Computed values

Sn2Ca6Ge (space group P-62m) by r²SCAN → average on-site harmonic force constant for calcium 55 N/m, average on-site harmonic force constant for tin 65 N/m, average on-site harmonic force constant for germanium 63 N/m
potassium copper phosphate (space group Cmce) by r²SCAN → RMS atomic displacement (P, a axis, 298 K) 0.094 Å, root-mean-square displacement of phosphorus atoms along b at 298 K 0.101 Å, root-mean-square displacement of phosphorus along the c axis at 298 K 0.086 Å, RMS atomic displacement (O, a axis, 298 K) 0.124 Å, root-mean-square displacement of oxygen atoms along b at 298 K 0.132 Å, root-mean-square displacement of oxygen along the c axis at 298 K 0.107 Å
ZrBiO4 (space group P-1), T = 300 K by r²SCAN → 50% thermal conductivity accumulation frequency at 100 nm grain size 55 1/cm, 90% thermal conductivity accumulation frequency at 100 nm grain size 279 1/cm
scandium sesquiselenide (space group C2/c) by r²SCAN → RMS atomic displacement (Sc, a axis, 298 K) 0.096 Å, root-mean-square displacement of scandium atoms along b at 298 K 0.091 Å, root-mean-square displacement of scandium along the c axis at 298 K 0.091 Å, RMS atomic displacement (Se, a axis, 298 K) 0.092 Å, root-mean-square displacement of selenium atoms along b at 298 K 0.096 Å, root-mean-square displacement of selenium along the c axis at 298 K 0.090 Å
stephanite (Ag5SbS4), positive charge carriers (holes) by r2SCAN + SOC (remark: The undoped crystal's own electrons and holes change the coefficient by 10 μV/K or more up to 10¹⁸ per cm³ at 900 K, and the second set's often at heavier doping and lower temperature too. Those values hang on the gap, and on giving electrons and holes the same relaxation time. r2SCAN usually makes a gap too narrow. HSE06 gives these bands a gap of 1.54 eV) → Seebeck coefficient at 600 K and a carrier concentration of 1e+18 cm⁻³ 690 μV/K, Seebeck coefficient at 600 K and a carrier concentration of 1e+19 cm⁻³ 492 μV/K, Seebeck coefficient at 600 K and a carrier concentration of 1e+20 cm⁻³ 296 μV/K, Seebeck coefficient at 600 K and a carrier concentration of 1e+21 cm⁻³ 109 μV/K
Na2FeSO4F3 (space group P2_1/m) by r2SCAN+U → NN S–O separation 1.45 Å, NN Fe–F separation 1.91 Å, NN Na–F separation 2.26 Å
Ga2SrTe4 (space group Cccm), T = 600 K by r2SCAN+rVV10 → median mean free path Λ of thermal energy carriers 13 nm, median heat-carrier speed 1.6 km/s, median heat-carrier lifetime 7.4 ps
NH4Fe(HCO2)Cl2 (space group C2/c) by r2SCAN+U+rVV10 → energy above the hull (EAH) 47 meV atom⁻¹, mass density 2.22 g/cc
In6WO12 (space group R-3) by r²SCAN → S11 + S12 at 0 K 3.79 1/TPa, 0 K compliance matrix element S13 -1.68 1/TPa, 0 K compliance matrix element S33 5.01 1/TPa
Cs3V2Cl9 (space group P63/mmc) by r2SCAN+U+rVV10 → specific heat c_v at 298 K 0.401 J/(g K)
CdSiAsP (space group I212121) by r2SCAN + SOC → intrinsic a-axis conductivity per unit relaxation time (σ_a/τ) at T = 900 K 0.00067 ×10¹⁸ per Ω m s, σ_bb/τ at zero doping and T = 900 K 0.00069 ×10¹⁸ per Ω m s, intrinsic σ/τ along c at 900 K 0.00062 ×10¹⁸ per Ω m s
LaLiGe2 (space group Pnma), conduction electrons by r2SCAN + SOC (remark: The undoped crystal's own electrons and holes change the coefficient by 10 μV/K or more up to 10²¹ per cm³ at 300 K, up to 10²¹ at 600 K and up to 10²¹ at 900 K, and the second set's often at heavier doping and lower temperature too. Those values, of which some even have their sign reversed, hang on the overlap, and on giving electrons and holes the same relaxation time. r2SCAN can close a real gap. HSE06 gives these bands no gap) → Seebeck coefficient at 600 K and a carrier concentration of 1e+18 cm⁻³ 4 μV/K, Seebeck coefficient at 600 K and a carrier concentration of 1e+19 cm⁻³ 4 μV/K, Seebeck coefficient at 600 K and a carrier concentration of 1e+20 cm⁻³ 3 μV/K, Seebeck coefficient at 600 K and a carrier concentration of 1e+21 cm⁻³ -7 μV/K
RuAsP (space group Pmn2_1), conduction electrons by HSE06 + SOC → Seebeck coefficient at 900 K and a carrier concentration of 1e+18 cm⁻³ -432 μV/K, Seebeck coefficient at 900 K and a carrier concentration of 1e+19 cm⁻³ -449 μV/K, Seebeck coefficient at 900 K and a carrier concentration of 1e+20 cm⁻³ -260 μV/K, Seebeck coefficient at 900 K and a carrier concentration of 1e+21 cm⁻³ -108 μV/K
Ga3ZnON3 (space group P1), positive charge carriers (holes) by HSE06 + SOC → maximum S²σ/τ at 300 K 11 ×10¹⁰ W/(m K² s), maximum S²σ/τ at 600 K 35 ×10¹⁰ W/(m K² s), maximum S²σ/τ at 900 K 56 ×10¹⁰ W/(m K² s)
Nb2Ba2O7 (space group Cmc2_1), T = 300 K by r²SCAN → 50% thermal conductivity accumulation frequency at 100 nm grain size 96 1/cm, 90% thermal conductivity accumulation frequency at 100 nm grain size 347 1/cm
Rh6SrSiAs3 (space group P-6m2) by r²SCAN → free-carrier plasma frequency 3.4 eV, RMS Fermi speed 0.38 ×10⁶ m/s, D(E_F) including both spins 0.47 per eV per atom, dimensionless electron–phonon coupling (EPC) strength λ 0.37, transport EPC parameter 0.36, median phonon energy weighted by α_tr²F(ω)/ω 18 meV
InMnBiO6 (space group P-31c), T = 600 K by r2SCAN+U → κ_lat (a axis) 4.8 W/mK, lattice thermal conductivity along the b axis 4.8 W/mK, c-axis lattice thermal conductivity 4.6 W/mK
ZnNiY2 (space group P2_1/m) by r²SCAN → maximum phonon energy 23 meV
RuZr5Sb3 (space group P6_3/mcm) by r²SCAN (remark: In frozen waves, with the same functional and other k-points, the mode nearest to the one at 50i cm⁻¹ lies at 38i, so that frequency is doubtful) → Δa/a_0 in percent at a ΔV/V_0 of 1% 0.32, percent c-axis strain at 1% volumetric strain 0.36
marcasite-type ruthenium ditelluride by r²SCAN → ΔE_f -0.4 eV/atom; vs lab value: RuTe2 (Pa-3): formation enthalpy = -121.1 kJ/mol (powder, 298.15 K, Knudsen effusion mass spectrometry at 860-1030 K)
InZnMg14 (space group P4/mmm) by r²SCAN → bulk resistivity at room temperature 6 micro-ohm cm
V3AlO9 (space group C2/c) by r²SCAN → frequency-pressure slope of the highest phonon mode 3.8 cm-1/GPa, mode Grüneisen parameter γ(ω_max) 0.18, lowest Grüneisen parameter among modes from 50 cm-1 upward -1.7, elastic bulk modulus 48 GPa
YbKSiS4 (space group P2_1), T = 600 K by r²SCAN → median group speed of heat-carrying modes in the direction of poorest heat conduction 1.4 km/s, median lifetime of the phonons responsible for heat conduction along the hardest heat-flow direction 8.5 ps
orthoferrite TmFeO3, T = 600 K by r2SCAN+U → 50% thermal conductivity accumulation frequency at 100 nm grain size 76 1/cm, 90% thermal conductivity accumulation frequency at 100 nm grain size 354 1/cm